Li4TiSnN4 (lithium titanium tin nitride) (C2/m) was studied in DFT-PBEsol, where its volume per atom equals 9.4 Å³/atom.
Within DFT-HSE06, AlInGa2S4Se2 (P1) (under uniaxial strain of +0.8% in the [010] direction) is found to have a volume per atom of 24.5 Å³/atom.
NaBe4As3 (sodium beryllium arsenide) (R-3m) was studied in DFT-PBEsol, where its volume per atom equals 15.8 Å³/atom.
Within DFT-PBEsol, YAlO3 (R-3c) (+1.2% biaxial strain in the (0001) plane) is found to have a volume per atom of 10.2 Å³/atom. As measured, unstrained YAlO3 (P63/mmc) has a volume of 12.34 Å³/atom (diffraction).